First-principles data

Experiment gives unstrained SnO2 (P42/mnm) a volume of 11.91 Å³/atom (diffraction). DFT (PBEsol) gives rutile SnO2 ((110) plane strained biaxially by +2.4%) a volume of 13 Å³/atom. DFT (PBEsol) gives Cu4TiTe4 in I-42m (at 4 GPa) a volume of 22 Å³/atom.